Calculated properties

Formula & Symmetry & System & Functional & Remark & Result & measured \\
\hline
trigonal Cd$_2$PbSe$_3$ & No. 156 & - & DFT (PBEsol) & without LO-TO splitting & highest zone-center phonon frequency 191 cm⁻¹ & - \\
orthorhombic WV & No. 65 & fixed TaW cell & r2SCAN meta-GGA & - & density of states within about 0.2 eV of the Fermi level 1.161 states/eV per atom; mean Fermi velocity 3.948 10⁵ m/s; Drude plasma energy (mean over directions) 6.133 eV; resistivity times mean free path, ρλ (mean over directions) 6.638 10⁻¹⁶ Ω m² & - \\
orthorhombic IrRu & No. 51 & - & DFT (PBEsol) & - & electron-phonon coupling constant λ 0.426; electrons' mean free path at 300 K 7.194 nm & - \\
rhombohedral CuSiSbS & No. 160 & fixed CuSiAsS cell & r2SCAN meta-GGA & - & mean distance to the nearest neighbour 2.215 Å; mean distance from the Sb site to its 4 nearest neighbours 2.481 Å & - \\
trigonal Li$_2$SiF$_6$ & No. 162 & - & DFT (PBEsol) & - & volume 9.2 Å³ per atom & - \\
tetragonal Ag$_3$ZnCa$_6$Ba$_2$ & No. 107 & - & PET-OMAD-S (machine-learned potential) & - & volume 31.9 Å³ per atom & - \\
TiNb2 & Fd-3m & on the lattice of TiW2 & HSE06 hybrid DFT & - & computed band gap 0.00 eV & - \\
FeCo2AlC & P4/mmm & +2% biaxial strain in the (100) plane, other dimensions held & DFT (PBEsol) & - & density of states within about 0.2 eV of the Fermi level 0.653 states/eV per atom; spin polarisation near the Fermi level -30.58 %; largest spin moment on one atom 0.529 μB; energy relative to the unstrained cell 14.85 meV/atom; mean in-plane stress, positive in tension 11.36 GPa & - \\
cubic AlPd$_3$ & No. 221 & fixed Pd$_3$In cell & r2SCAN meta-GGA & - & density of states within about 0.2 eV of the Fermi level 0.798 states/eV per atom; mean Fermi velocity 3.469 10⁵ m/s & - \\
tetragonal MnRb$_2$Cl$_4$Br$_2$ & No. 139 & - & AM05+U+SOC & - & net magnetic moment 0.34 μB per atom & - \\
tetragonal ordered ZnGe$_{0.5}$Si$_{0.5}$N$_2$ & No. 82 & - & r2SCAN+D3(BJ)-ATM & without LO-TO splitting & highest zone-center phonon frequency 842 cm⁻¹ & - \\
trigonal K$_6$O$_2$Te & No. 162 & - & HSE06 hybrid DFT & - & volume 34.7 Å³ per atom & - \\
rhombohedral HfSHBr & No. 160 & - & rVV10 & - & volume 18.1 Å³ per atom & - \\
tetragonal SnRh$_2$Cr & No. 139 & - & MS0 & - & density of states within about 0.4 eV of the Fermi level 0.362 states/eV per atom; largest spin moment on one atom 2.939 μB & - \\
tetragonal MnCuAs & No. 129 & -1% (001) biaxial strain & DFT (PBEsol) & not the ground state & density of states within about 0.2 eV of the Fermi level 0.630 states/eV per atom; spin polarisation near the Fermi level -9.33 %; largest spin moment on one atom 2.671 μB; energy relative to the unstrained cell 1.282 meV/atom; mean in-plane stress, positive in tension -1.532 GPa & MnCuAs (tetragonal Cu2Sb type, P4/nmm): ordered moment 3.6 μB (film, for Mn, 300 K, neutron diffraction) \\
Co4RuWSi4 & Cmmm & - & MACE-MPA-0 (machine-learned potential) & doubtful: the cell and its end members may not have kept one structure & energy of mixing from Co2WSi2 and Co2RuSi2 in the I4/mmm structure 25.28 meV/atom & - \\
tetragonal LiMgCa & No. 107 & - & HSE06 hybrid DFT & - & density of states within about 0.2 eV of the Fermi level 0.541 states/eV per atom; mean Fermi velocity 5.946 10⁵ m/s; shear modulus (Hill average) 14.58 GPa; Young's modulus (Hill average) 35.62 GPa; elastic constant C11 34.52 GPa; elastic constant C12 14.30 GPa & - \\
tetragonal Ga$_2$InP$_2$As & No. 119 & +3.6% (001) biaxial strain & HSE06 hybrid DFT & - & computed smallest direct gap 1.148 eV & - \\
orthorhombic AgAuO$_2$ & No. 53 & - & r2SCAN meta-GGA & - & computed smallest direct gap 0.854 eV & - \\
hexagonal NiRu$_5$ & No. 187 & P = 20 GPa & r2SCAN meta-GGA & without LO-TO splitting & highest zone-center phonon frequency 310 cm⁻¹ & - \\
orthorhombic ordered Al$_2$Ge$_{0.5}$Si$_{0.5}$O$_5$ & No. 38 & - & SevenNet-0+D3(BJ) (machine-learned potential) & - & formation energy -2.77 eV per atom & - \\
cubic ZrCa$_6$Se$_8$ & No. 225 & P = 4 GPa & r2SCAN meta-GGA & - & lattice constant a 11.49 Å; density 4.219 g/cm³; mean distance to the nearest neighbour 2.800 Å; shortest distance from Zr to its first shell of neighbours 2.716 Å; longest distance from Zr to its first shell of neighbours 2.716 Å; change in volume -7.181 % & - \\
BiYSc₆O₁₂ & No. 148 & - & r2SCAN meta-GGA & doubtful: two programs disagree under PBEsol & mean electron effective mass 3.42 electron masses & - \\
rhombohedral BaSiF$_6$ & No. 166 & ε_[0001] = +1%, uniaxial & HSE06 hybrid DFT & - & mean transverse strain -0.221 % & - \\
tetragonal Ba$_4$GeAs & No. 123 & - & HSE06 hybrid DFT & - & density of states within about 0.4 eV of the Fermi level 0.464 states/eV per atom; highest zone-centre vibration of the computed cell 129.0 cm⁻¹ & - \\
tetragonal AlAgSe$_2$ & No. 115 & - & DFT-LDA & doubtful: it includes the strain energy of another functional's geometry & formation energy -0.51 eV per atom & - \\
tetragonal BeLi$_2$SiTe$_4$ & No. 82 & P = 4 GPa & SG4 & - & computed smallest direct gap 1.527 eV & - \\
trigonal Cd$_6$S$_4$SeTe & No. 156 & - & DFT (PBEsol) & - & bulk modulus 55 GPa & - \\
orthorhombic ordered In$_{0.2}$Ga$_{0.8}$P$_{0.6}$As$_{0.4}$ & No. 44 & - & vdW-DF-cx & doubtful: it includes the strain energy of another functional's geometry & formation energy -0.30 eV per atom & - \\
Al2PAs & R3m & +2.25% biaxial strain in the (0001) plane, other dimensions held & HSE06 hybrid DFT & - & computed band gap 2.16 eV & - \\
1T-SiTe2 & P-3m1 & +2.4% biaxial strain in the (0001) plane, other dimensions held & MS-PBEl & - & density of states within about 0.2 eV of the Fermi level 0.465 states/eV per atom; mean Fermi velocity 4.251 10⁵ m/s & - \\
rhombohedral SnNiF$_6$ & No. 148 & - & MACE-MPA-0 (machine-learned potential) & - & lowest optical phonon at the zone centre (negative if imaginary) 119.2 cm⁻¹ & - \\